DFT results

Ca3O6Se (space group R-3)
functional: PET-OMat-S+D3(BJ) (machine-learned potential)
elastic constant C44: 50.90 GPa
Poisson's ratio (Hill average): 0.290
longitudinal speed of sound in a polycrystal: 7.003 km/s
transverse speed of sound in a polycrystal: 3.809 km/s
elastic Debye temperature: 547.8 K

ZrVC (space group I-42d)
functional: PET-MAD-S 1.6 (machine-learned potential)
remark: doubtful: the cell is unstable against strain in DFT
elastic constant C44: 86.47 GPa
Poisson's ratio (Hill average): 0.285
longitudinal speed of sound in a polycrystal: 6.939 km/s
transverse speed of sound in a polycrystal: 3.806 km/s
elastic Debye temperature: 525.0 K

In2NiPd (space group Fm-3m)
functional: PBEsol
elastic constant C44: 58.40 GPa
Drude plasma energy (mean over directions): 7.238 eV
resistivity times mean free path, ρλ (mean over directions): 8.541 10⁻¹⁶ Ω m²
Poisson's ratio (Hill average): 0.386
longitudinal speed of sound in a polycrystal: 4.247 km/s
transverse speed of sound in a polycrystal: 1.834 km/s

CuI4In (space group I-4)
functional: PET-OMat-S+D3(BJ) (machine-learned potential)
elastic constant C44: 12.60 GPa
Poisson's ratio (Hill average): 0.260
longitudinal speed of sound in a polycrystal: 2.166 km/s
transverse speed of sound in a polycrystal: 1.234 km/s
elastic Debye temperature: 123.1 K

ordered In0.8Ga0.2Sb (space group I-4)
functional: PET-OMat-S (machine-learned potential)
elastic constant C44: 25.61 GPa
Poisson's ratio (Hill average): 0.289
Vickers hardness (empirical estimate): 2.807 GPa
longitudinal speed of sound in a polycrystal: 3.412 km/s
transverse speed of sound in a polycrystal: 1.860 km/s
elastic Debye temperature: 188.5 K

ordered Ga0.8Al0.2P0.8As0.2 (space group I-4m2)
functional: GFN1-xTB (tight binding)
elastic constant C44: 46.63 GPa
Poisson's ratio (Hill average): 0.268
Vickers hardness (empirical estimate): 5.536 GPa
longitudinal speed of sound in a polycrystal: 5.568 km/s
transverse speed of sound in a polycrystal: 3.137 km/s
elastic Debye temperature: 368.1 K

MgLaAuP2 (space group P3m1)
functional: PET-OMAD-S (machine-learned potential)
elastic constant C44: 29.97 GPa
Poisson's ratio (Hill average): 0.306
longitudinal speed of sound in a polycrystal: 4.407 km/s
transverse speed of sound in a polycrystal: 2.332 km/s
elastic Debye temperature: 281.0 K

YSi2NbO8 (space group I-4m2)
functional: PET-OMAD-S (machine-learned potential)
elastic constant C44: 88.13 GPa
Poisson's ratio (Hill average): 0.303
longitudinal speed of sound in a polycrystal: 8.374 km/s
transverse speed of sound in a polycrystal: 4.453 km/s
elastic Debye temperature: 665.4 K

NaTiFeBiO6 (space group R3)
functional: PBEsol
remark: doubtful
elastic constant C44: 80.40 GPa
highest zone-centre vibration of the computed cell: 776.8 cm⁻¹
Poisson's ratio (Hill average): 0.241
longitudinal speed of sound in a polycrystal: 5.977 km/s
transverse speed of sound in a polycrystal: 3.493 km/s
elastic Debye temperature: 522.0 K

AsB3PSb (space group P3m1)
functional: PET-MAD-S 1.6 (machine-learned potential)
elastic constant C44: 98.89 GPa
Poisson's ratio (Hill average): 0.179
Vickers hardness (empirical estimate): 16.63 GPa
longitudinal speed of sound in a polycrystal: 7.504 km/s
transverse speed of sound in a polycrystal: 4.693 km/s
elastic Debye temperature: 632.7 K

lead telluride (space group P63/mmc)
functional: PBEsol
elastic constant C44: 38.73 GPa
Poisson's ratio (Hill average): 0.293
longitudinal speed of sound in a polycrystal: 2.931 km/s
transverse speed of sound in a polycrystal: 1.587 km/s
elastic Debye temperature: 162.8 K
observed: PbTe (Fm-3m): Poisson's ratio 0.26, transverse speed of sound 1559 m/s; PbTe (phase not stated): Debye temperature 136 K (100 K); PbTe (rock-salt, Fm-3m): longitudinal speed of sound 2910 m/s, or 2.91 km/s (ultrasonic)

Cs2RbPF6 (space group Fm-3m)
functional: HSE06
elastic constant C44: 8.09 GPa
Poisson's ratio (Hill average): 0.333
longitudinal speed of sound in a polycrystal: 3.446 km/s
transverse speed of sound in a polycrystal: 1.724 km/s
elastic Debye temperature: 210.1 K

Mo2NiRu (space group P4/mmm)
functional: MACE-MPA-0 (machine-learned potential)
elastic constant C44: 121.8 GPa
Poisson's ratio (Hill average): 0.332
longitudinal speed of sound in a polycrystal: 6.218 km/s
transverse speed of sound in a polycrystal: 3.117 km/s
elastic Debye temperature: 431.9 K

ordered Ba0.5Ca0.5Zn0.5Mg0.5 (space group F-43m)
functional: PBEsol
elastic constant C44: 15.85 GPa
Drude plasma energy (mean over directions): 3.111 eV
resistivity times mean free path, ρλ (mean over directions): 21.82 10⁻¹⁶ Ω m²
Poisson's ratio (Hill average): 0.280
longitudinal speed of sound in a polycrystal: 3.372 km/s
transverse speed of sound in a polycrystal: 1.865 km/s

HgZn4S5 (space group I-4)
functional: SevenNet-0 (machine-learned potential)
elastic constant C44: 35.86 GPa
Poisson's ratio (Hill average): 0.324
longitudinal speed of sound in a polycrystal: 4.535 km/s
transverse speed of sound in a polycrystal: 2.315 km/s
elastic Debye temperature: 277.9 K

LiNbO3-type magnesium metasilicate
functional: rigid-ion Morse (force field)
elastic constant C44: 77.37 GPa
Poisson's ratio (Hill average): 0.305
longitudinal speed of sound in a polycrystal: 9.424 km/s
transverse speed of sound in a polycrystal: 4.992 km/s
elastic Debye temperature: 801.7 K
observed: MgSiO3 (Pbca): Poisson's ratio 0.215 (295 K, Voigt-Reuss-Hill average of measured elastic constants); MgSiO3 (enstatite, Pbca): Debye temperature 731 K (from elastic constants, from room-temperature mean sound velocity); MgSiO3 (perovskite, Pnma): longitudinal speed of sound 11.04 km/s (298 K, Brillouin scattering), transverse speed of sound 6.69 km/s (298 K, isotropic average)

Sr2CaAl (space group P4mm)
functional: MACE-MPA-0 (machine-learned potential)
elastic constant C44: 15.96 GPa
Poisson's ratio (Hill average): 0.226
longitudinal speed of sound in a polycrystal: 3.879 km/s
transverse speed of sound in a polycrystal: 2.308 km/s
elastic Debye temperature: 224.6 K

ordered Hf0.5Zr1.5Au (space group P4mm)
functional: PET-OMAD-S (machine-learned potential)
elastic constant C44: 69.95 GPa
Poisson's ratio (Hill average): 0.378
longitudinal speed of sound in a polycrystal: 3.776 km/s
transverse speed of sound in a polycrystal: 1.671 km/s
elastic Debye temperature: 205.7 K

FePtCoNi5 (space group P4/mmm)
functional: SevenNet-0 (machine-learned potential)
elastic constant C44: 87.65 GPa
Poisson's ratio (Hill average): 0.389
longitudinal speed of sound in a polycrystal: 5.112 km/s
transverse speed of sound in a polycrystal: 2.180 km/s
elastic Debye temperature: 323.6 K

HfInLiPd (space group F-43m)
functional: PBEsol
elastic constant C44: 96.09 GPa
Poisson's ratio (Hill average): 0.269
longitudinal speed of sound in a polycrystal: 4.546 km/s
transverse speed of sound in a polycrystal: 2.554 km/s
elastic Debye temperature: 331.4 K

magnesium tin nitride (space group P3m1)
functional: LDA
elastic constant C44: 50.16 GPa
Poisson's ratio (Hill average): 0.301
longitudinal speed of sound in a polycrystal: 6.373 km/s
transverse speed of sound in a polycrystal: 3.397 km/s
elastic Debye temperature: 472.8 K

Zr2VAuN (space group P4/mmm)
functional: MACE-MPA-0 (machine-learned potential)
elastic constant C44: 64.08 GPa
Poisson's ratio (Hill average): 0.307
longitudinal speed of sound in a polycrystal: 4.939 km/s
transverse speed of sound in a polycrystal: 2.605 km/s
elastic Debye temperature: 345.3 K

RbCsCd2As2 (space group P-3m1)
functional: SevenNet-l3i5 (machine-learned potential)
elastic constant C44: 6.91 GPa
Poisson's ratio (Hill average): 0.254
longitudinal speed of sound in a polycrystal: 2.773 km/s
transverse speed of sound in a polycrystal: 1.592 km/s
elastic Debye temperature: 159.8 K

CoHf2 (space group I4/mcm)
functional: PET-OMat-S (machine-learned potential)
elastic constant C44: 26.13 GPa
Poisson's ratio (Hill average): 0.401